[HSE] AlFeBi2O6 (R-3, no. 148) (remark: not the ground state): calculated widest band gap in the vicinity of the Fermi level = 2.765 eV, calculated highest occupied to lowest unoccupied eigenvalue gap = 2.765 eV, highest spin magnetic moment among all atomic sites = 4.187 μ_B
[r²SCAN] GdNaSe2 (R-3m, no. 166), substitutional sulfur on the selenium site, 12.5% S doping: calculated widest band gap in the vicinity of the Fermi level = 1.958 eV, calculated highest occupied to lowest unoccupied eigenvalue gap = 1.958 eV
[HSE] Ge7S2SeTe4 (Cm, no. 8): calculated widest band gap in the vicinity of the Fermi level = 0.343 eV, calculated highest occupied to lowest unoccupied eigenvalue gap = 0.343 eV
[LDA] ordered Mg0.5Zn0.5O (C2/m, no. 12): calculated widest band gap in the vicinity of the Fermi level = 2.190 eV, calculated highest occupied to lowest unoccupied eigenvalue gap = 2.190 eV; vs experiment: Mg0.5Zn0.5O (alloy, P63mc): band gap = 4.5 eV (film)
[HSE] Cd3HgTe4 (Pmm2): calculated widest band gap in the vicinity of the Fermi level = 1.112 eV, calculated highest occupied to lowest unoccupied eigenvalue gap = 1.112 eV; vs experiment: Cd0.75Hg0.25Te (alloy, F-43m): optical gap = 1.15 eV (film, electrodeposited as x = 0.72, annealed at 300 C with Hg loss, optical absorption)
[HSE] Ga4GeSiO10 (P-1), neutral Ga vacancy (site 1 of 2), 32-atom cell (remark: doubtful: the cell, or its vacuum, may be too small for this result): calculated widest band gap in the vicinity of the Fermi level = 1.830 eV, calculated highest occupied to lowest unoccupied eigenvalue gap = 1.502 eV
[r²SCAN] zircon-type VScO4 (I41/amd, no. 141), substitutional germanium on the oxygen site, 1 of 24 replaced: calculated widest band gap in the vicinity of the Fermi level = 1.665 eV, calculated highest occupied to lowest unoccupied eigenvalue gap = 0.255 eV; vs experiment: undoped VScO4 (I41/amd): optical gap = 3.49 eV (77 K, lowest band of the luminescence excitation spectrum)
[rev-vdW-DF2] LiNbO3-type TiZnO3 (R3c, no. 161), substitutional platinum on the zinc site, 1 of 8 replaced: calculated widest band gap in the vicinity of the Fermi level = 1.197 eV, calculated highest occupied to lowest unoccupied eigenvalue gap = 1.197 eV; vs experiment: undoped TiZnO3 (R-3): band gap = 3.06 eV
[HSE12s] PdIrCs2O6 (P-3m1, no. 164), neutral interstitial cesium, supercell of 30 atoms (remark: not the ground state; doubtful): calculated widest band gap in the vicinity of the Fermi level = 0.980 eV
[GGA-PBEsol] In3GaP4 (I212121), Zn substituting for In (site 3 of 3), 1 in 12: calculated widest band gap in the vicinity of the Fermi level = 0.845 eV, calculated highest occupied to lowest unoccupied eigenvalue gap = 0.000 eV; vs experiment: In0.75Ga0.25P (P63mc): band gap = 1.6 eV (nanostructure, 10 K, photoluminescence assigned to band-to-band emission)
[HSE] AlGa3In2Sb6 (Pm, no. 6), substitutional silicon on the aluminum site, 1 of 4 replaced: calculated widest band gap in the vicinity of the Fermi level = 0.399 eV, calculated highest occupied to lowest unoccupied eigenvalue gap = 0.000 eV
[HSE] ordered Mg0.5Hg0.5Se (I-42d, no. 122), neutral mercury antisite on the magnesium site, supercell of 32 atoms: calculated widest band gap in the vicinity of the Fermi level = 1.419 eV, calculated highest occupied to lowest unoccupied eigenvalue gap = 1.419 eV
[r²SCAN+D3(BJ)] HgIn15P8As8 (P1, no. 1): calculated widest band gap in the vicinity of the Fermi level = 0.498 eV, calculated highest occupied to lowest unoccupied eigenvalue gap = 0.000 eV
[mBEEF] ordered Hf0.5Zr0.5GeO4 (Pm, no. 6), substitutional antimony on the germanium site (site 2 of 2), 1 of 8 replaced: calculated widest band gap in the vicinity of the Fermi level = 2.197 eV, calculated highest occupied to lowest unoccupied eigenvalue gap = 0.000 eV
[B3PW91] fergusonite VYO4: calculated widest band gap in the vicinity of the Fermi level = 4.603 eV, calculated highest occupied to lowest unoccupied eigenvalue gap = 4.603 eV; vs experiment: VYO4 (I41/amd): band gap = 3.8 eV
[vdW-DF2] RbKCuAs (P21/m): calculated widest band gap in the vicinity of the Fermi level = 1.004 eV, calculated highest occupied to lowest unoccupied eigenvalue gap = 1.004 eV
[HSE] ordered Mg0.125Hg0.25Zn0.625S (P3m1, no. 156), neutral vacancy on the sulfur sublattice (site 8 of 8), supercell of 48 atoms: calculated widest band gap in the vicinity of the Fermi level = 1.818 eV, calculated highest occupied to lowest unoccupied eigenvalue gap = 1.818 eV
[LC-ωPBE] NbBiO4 (P-1, no. 2), substitutional gadolinium on the niobium site (site 2 of 2), 1 of 4 replaced (remark: doubtful): calculated widest band gap in the vicinity of the Fermi level = 7.888 eV; vs experiment: NbBiO4 (P-1): optical gap = 3.36 eV (at an unstated temperature, by diffuse reflectance, on a polycrystal)
[r²SCAN] ZrO2 (P42/nmc, no. 137): calculated widest band gap in the vicinity of the Fermi level = 4.599 eV, calculated highest occupied to lowest unoccupied eigenvalue gap = 4.599 eV; vs experiment: band gap = 5.8 eV (tetragonal)
[HSE] Ti3GeO8 (P2, no. 3), neutral vacancy on the oxygen sublattice (site 3 of 4), supercell of 24 atoms: calculated widest band gap in the vicinity of the Fermi level = 2.818 eV, calculated highest occupied to lowest unoccupied eigenvalue gap = 2.818 eV
[B3LYP] Pb5CdS6 (P-3m1), neutral Cd-on-Pb antisite (site 3 of 3), 36-atom cell: calculated widest band gap in the vicinity of the Fermi level = 1.903 eV, calculated highest occupied to lowest unoccupied eigenvalue gap = 1.903 eV
[HSE] Zn7AlCd4S12 (P3m1, no. 156), middle dopant–dopant configuration: calculated widest band gap in the vicinity of the Fermi level = 2.307 eV, calculated highest occupied to lowest unoccupied eigenvalue gap = 0.000 eV
[HSE12] AuLaBaTe3 (P21/m, no. 11): calculated widest band gap in the vicinity of the Fermi level = 1.359 eV, calculated highest occupied to lowest unoccupied eigenvalue gap = 1.359 eV
[HSE] Al2YInN4 (P3m1, no. 156), ε_biaxial = +3%, strain plane (0001) in the ordered-cell basis: calculated widest band gap in the vicinity of the Fermi level = 2.384 eV, calculated highest occupied to lowest unoccupied eigenvalue gap = 2.384 eV